Simulation summary

Within TPSS, an antimony dopant on a tin site (Sb_Sn) in alpha-tin monosulfide (space group Pnma, orthorhombic) (substituted fraction x = 1/16) is found to have a computed widest gap near the Fermi level of 0.691 eV and a computed gap between filled and empty levels of 0.000 eV. In the lab, undoped SnS (alpha-SnS, orthorhombic Pnma) shows a band gap of 1.05 eV.
Within GGA-PBE, a lead dopant on a gallium site (Pb_Ga) (site 2 of 3) in In3Ga3Al2As8 (space group P3m1, trigonal) (substituted fraction x = 1/9) is found to have a computed gap between filled and empty levels of 0.000 eV.
Neutral tungsten on the molybdenum site (W_Mo) (site 1 of 2) in TaWMo2Se8 (space group Pmm2, orthorhombic) (24 atoms per supercell, pure elements as reference) was studied in optB88-vdW (remark: doubtful: it includes the strain energy of another functional's geometry), where its formation energy equals 0.36 eV.
Within GGA-PBE, Cs2Au2I5Cl (space group I4mm) is found to have a hole mass (harmonic mean over directions) of 0.248 m_e and an energy of mixing from CsAuCl3 and CsAuI3 in the I4/mmm structure of 0.879 meV/atom.
Within r²SCAN, WGeSi(110) (space group I4mm, tetragonal) (7.0 Å thick) is found to have a density of states within about 0.2 eV of the Fermi level of 0.589 states/eV per atom.
Within GGA-PBE, IrMoO5(110) (space group Amm2, orthorhombic) (6.8 Å thick) is found to have a computed band gap of 0.00 eV.
Within GGA-PBE, Ag5Bi (space group R32, rhombohedral) is found to have a formation energy of 0.06 eV/atom.
Within GGA-PBE, 3C-silicon carbide(110) (H-terminated 7.7 Å slab) is found to have a surface energy relative to the bulk and H2 molecules of -0.093 J/m².
Within r²SCAN, a two-dimensional crystal of WSeS (tungsten sulfoselenide) (remark: doubtful: it includes the strain energy of another functional's geometry) is found to have a formation energy of -0.74 eV/atom.
Within PBE+D3(BJ), a chlorine dopant on a selenium site (Cl_Se) in MoSeTe (space group P6_3mc, hexagonal) (doped at 1 in 8, biaxially strained by +1% in the (0001) plane) is found to have a lattice constant a of 3.420 Å, a lattice constant c of 13.07 Å, a mean distance from the doped site to its 3 nearest neighbours of 2.505 Å and a change in volume per atom of -0.214 %.
Within DFT-LDA, the (001) surface of rock-salt YN (space group Fm-3m) (9.8 Å film) is found to have an ionization energy of 3.52 eV.
Within r²SCAN, a neutral H interstitial in ScCu3In2O6 (space group C2/m) (36-atom cell, from the pure elements) (remark: doubtful: it includes the strain energy of another functional's geometry) is found to have a formation energy of 0.81 eV.
A sheet of HfSnSe4 (space group P2/m) (2 layers) was studied in GGA-PBE, where its density of states within about 0.2 eV of the Fermi level equals 0.216 states/eV per atom.
Within PW91, neutral molybdenum on the tellurium site (Mo_Te) (next to 3 Re) in MoRe3S4Te4 (space group R3m, rhombohedral) (24 atoms per supercell, pure elements as reference) (remark: doubtful: it includes the strain energy of another functional's geometry) is found to have a formation energy of 3.03 eV.
Within GGA-PBE, Lu2Y2N3F3 (space group Pm, monoclinic) is found to have a mean electron effective mass of 0.46 m_e.
A neutral gallium vacancy (V_Ga) (site 1 of 8) in Ga8Se7S (space group P1, triclinic) (32 atoms per supercell, pure elements as reference) was studied in PET-OMat-S+D3(BJ) (machine-learned potential), where its formation energy equals 2.15 eV.